1. In2Al2AsSb3 (P3m1), (11-20) surface, 11.0 Å film: PBEsol surface formation energy 0.47 J m-2
2. Cs2RuCl6 (Fm-3m), Rb substituting for Cs, 1 in 8: PBEsol+DMFT largest screened d-shell local moment in the paramagnetic phase 1.760 Bohr magnetons, maximum instantaneous local moment of a d shell 2.137 Bohr magnetons
3. Rh<sub>4</sub>P<sub>4</sub>Se<sub>3</sub>S (R3): r2SCAN (remark: doubtful) CBM effective mass 0.55 m_0
4. Cd<sub>2</sub>SeTe (100) (P4/nmm), 8.3-Å-thick slab: r2SCAN+D4 electron affinity χ 3.75 eV
5. Fe2Co4CGe2 (I4/mmm): PBEsol enthalpy of formation -0.16 eV/atom
6. CdInAsS (R3m), (11-20) surface, 12.7 Å film: HSE06 electron affinity χ 4.06 eV
7. Mg<sub>3</sub>Pt<sub>2</sub>PdGa<sub>3</sub> (10-10) (P-62m), 6.0-Å-thick slab: PBEsol (remark: doubtful) density of states within about 0.2 eV of the Fermi energy 0.550 states/eV per atom
8. MgCu2SiSe4 (I-42m), Sn substituting for Si, 1 in 4: HSE06 calculated largest energy gap near the Fermi level 1.614 eV, calculated energy gap between occupied and unoccupied states 1.614 eV
9. TiO (P-62m), Pd substituting for Ti (6-fold site), 1 in 18: r2SCAN energy of substitution 5.57 eV
10. LaCuIrGe2 (I-4m2), (100) surface, 8.3 Å film: PBEsol density of states within about 0.2 eV of the Fermi energy 0.608 states/eV per atom
11. HfZr2TiS8 (P2), sheet, 2 layers: r2SCAN+D3(BJ) VBM depth below vacuum 6.59 eV
12. InGa<sub>5</sub>Se<sub>5</sub>S (Cm): LDA hole effective mass m<sub>h</sub>* harmonically averaged over directions 0.212 m_0
13. rock-salt YN, Se<sub>N</sub> defect, 1-in-27 replacement: vdW-DF3-opt1 energy of substitution 1.49 eV
14. HfTi<sub>2</sub>SiC<sub>4</sub> (P3m1), In<sub>Ti</sub> defect (site 1 of 2), 1-in-8 replacement: PET-OMat-S (machine-learned potential) energy of substitution 3.27 eV
15. La<sub>2</sub>PdSi<sub>3</sub> (P6/mmm): r2SCAN+SOC density of states within about 0.4 eV of the Fermi energy 0.400 states/eV per atom
16. wurtzite BP (P6<sub>3</sub>mc), Sn<sub>B</sub> defect, dopant: Sn, 4.17%: GFN1-xTB (tight binding) (remark: doubtful) calculated largest energy gap near the Fermi level 0.969 eV [measured: undoped BP (F-43m): band gap 2.0 eV (300 K)]
17. ZrHf<sub>2</sub>S<sub>6</sub> (P-31m): SevenNet-0+D3(BJ) (machine-learned potential) enthalpy of formation -1.66 eV/atom
18. Cd<sub>4</sub>S<sub>3</sub>Te (R3m), As<sub>S</sub> defect (site 2 of 3), 1-in-12 replacement: SOGGA11 energy of substitution 2.08 eV
19. KPtO<sub>6</sub>I (P312): MS-PBEl (remark: doubtful) CBM effective mass 2.42 m_0
20. SrPdTe (11-20) (P-6m2), 4.6-Å-thick slab: r2SCAN electron affinity χ 2.66 eV
21. ScRu<sub>2</sub>Ge<sub>2</sub> (I4/mmm), Ga<sub>Ge</sub> defect, dopant: Ga, 25%: r2SCAN+rVV10 density of states within about 0.4 eV of the Fermi energy 0.529 states/eV per atom
22. CaBiO2I (I4mm), (100) surface, 6.0 Å film: LDA surface formation energy 0.98 J m-2
23. Ni3CuAl3 (R3m): PET-OMat-S (machine-learned potential) elastic tensor component C<sub>44</sub> 58.47 GPa, ν (Hill average) 0.318, polycrystalline longitudinal sound velocity 5.801 km s⁻¹, isotropic aggregate V<sub>S</sub> 2.998 km s⁻¹, elastic-constant Debye temperature T<sub>D</sub> 427.6 K
24. KOsF<sub>6</sub> (11-20) (R-3), 11.3-Å-thick slab: r2SCAN max. atomic spin moment m<sub>s</sub> 2.286 Bohr magnetons